Computed values

SevenNet-l3i5+D3(BJ) (machine-learned potential) run on tetragonal Ac₂HfN₂S₂ [I4/mmm, No. 139], uniaxial strain ε = -1.5% along [001] finished: cell volume per atom = 19 Å³/atom
r²SCAN+D3(BJ) run on rhombohedral Sb₂Te₃ [R3̄m, No. 166], (101̄0)-plane biaxial strain: +0.75% finished: cell volume per atom = 32 Å³/atom
PBEsol run on Yb2AgAuIn4 [Amm2], -1.5% uniaxial strain along [010] finished: cell volume per atom = 23 Å³/atom
MACE-MPA-0 (machine-learned potential) run on tetragonal Co₅AlCu [I4mm, No. 107], (001)-plane biaxial strain: -0.8% finished: cell volume per atom = 11 Å³/atom
r2SCAN run on triclinic CsTlIn₂ICl₃ [P1, No. 1], P1 atomic arrangement with 45% mixed pairs finished: cell volume per atom = 37 Å³/atom
PBEsol run on rhombohedral TaNb₆Co₆ [R3̄m, No. 166], (101̄0)-plane biaxial strain: +0.75% finished: cell volume per atom = 14 Å³/atom
PET-OMAD-S+D3(BJ) (machine-learned potential) run on C5H5Br5 [P21/c], at 8 GPa finished: cell volume per atom = 12 Å³/atom [experiment: C5H5Br5 (P21/c) at ambient pressure: volume = 16.50 Å³/atom (150 K, diffraction)]
r2SCAN run on tetragonal HgCu₈ [I4/mmm, No. 139] finished: cell volume per atom = 12 Å³/atom
SevenNet-l3i5 (machine-learned potential) run on tetragonal Mn₄Fe₃Ni [P4̄m2, No. 115] finished: cell volume per atom = 11 Å³/atom
LAK run on Tl2RbAsF6 [Fm-3m] finished: cell volume per atom = 20 Å³/atom
r2SCAN run on Ta5Ga3 [I4/mcm] finished: cell volume per atom = 17 Å³/atom
MS-PBEl run on trigonal Ta₆C [P3̄1m, No. 162] finished: cell volume per atom = 16 Å³/atom
PET-OMAD-S (machine-learned potential) run on monoclinic PbN₃Cl [P2₁/m, No. 11] finished: cell volume per atom = 17 Å³/atom
SevenNet-0 (machine-learned potential) run on orthorhombic Sc₂AsSbO₈ [Cmmm, No. 65] finished: cell volume per atom = 12 Å³/atom
MACE-MPA-0 (machine-learned potential) run on trirutile MgBi₂O₆, (001)-plane biaxial strain: +1% finished: cell volume per atom = 14 Å³/atom
vdW-DF3-opt2 run on orthorhombic PH₃ [Ama2, No. 40] finished: cell volume per atom = 14 Å³/atom